At the rSCAN level, SrHf5 (space group P2/m, monoclinic) shows an average DOS within approximately ±0.2 eV of the Fermi level of 1.155 states/eV per atom. At the PBEsol level, NbCoCu (space group Imma, orthorhombic) (-1.2% uniaxial strain along [001]) shows a cell parameter a of 4.707 Å, a lattice constant b of 4.851 Å, a lattice constant c of 6.674 Å, a density of 9.388 g/cm³, an average nearest-neighbor distance ⟨d_NN⟩ of 2.496 Å and a shortest center-to-vertex distance in the Cu coordination polyhedron of 2.354 Å. According to r²SCAN+D3(BJ), 2H-NbTe2 has an average DOS within approximately ±0.2 eV of the Fermi level of 0.984 states/eV per atom, a G_VRH of 20.67 GPa, a Young's modulus (Voigt–Reuss–Hill average) of 52.23 GPa, an elastic tensor component C11 of 100.5 GPa, an elastic tensor component C12 of 28.56 GPa and an elastic tensor component C13 of 11.37 GPa. At the PBE level, KW2O4 (space group Fd-3m, cubic) (at 3 GPa) shows a calculated band-gap energy of 0.00 eV. At the PET-OMat-S (machine-learned potential) level, CoNiPCl (space group P3m1, trigonal) shows a lowest optical phonon frequency at Γ (imaginary shown as negative) of 53.57 cm⁻¹. According to rev-vdW-DF2, WHfTe4 (space group P3m1, trigonal) has an average DOS within approximately ±0.2 eV of the Fermi level of 0.341 states/eV per atom. According to LDA+SOC, MoGa (space group P213, cubic) has an average DOS within approximately ±0.2 eV of the Fermi level of 0.716 states/eV per atom. At the PBE+D3(BJ) level, PtS2 (space group P-3m1) shows an incompressibility of 61 GPa. According to PBE+D3(BJ), an atomically thin sheet of GaTe has an electron band mass of 0.28 m_e. At the PET-OMat-S (machine-learned potential) level, Ca2SbNbTe6 (space group P-3m1, trigonal) shows a lowest optical phonon frequency at Γ (imaginary shown as negative) of -106.2 cm⁻¹. At the GFN1-xTB (tight binding) level, CSi3 (space group P3m1, trigonal) (+1% biaxial strain in the (0001) plane) shows a volume per atom of 16.5 Å^3/atom. At the PBEsol level, CdHg2Zn3S6 (space group Cm, monoclinic) shows a mean distance d_avg of the 4 nearest atoms from the S site of 2.435 Å. According to PBE, Li2ZrN2 (space group P-3m1) has a cell parameter a of 3.287 Å, a lattice constant c of 5.468 Å, a density of 4.321 g/cm³ and an average nearest-neighbor distance ⟨d_NN⟩ of 2.122 Å. When it is measured, a = 3.285, c = 5.461 Å (powder diffraction). At the PBE0 level, PbCl2-type BaI2 (+1.5% uniaxial strain along [100]) shows a calculated minimum direct band gap of 5.138 eV. According to PBE0, LiNO2 (space group Imm2, orthorhombic) has a calculated minimum direct band gap of 4.915 eV. According to PBE, HfMoN2 (space group P-3m1, trigonal) has a volume per atom of 11.0 Å^3/atom.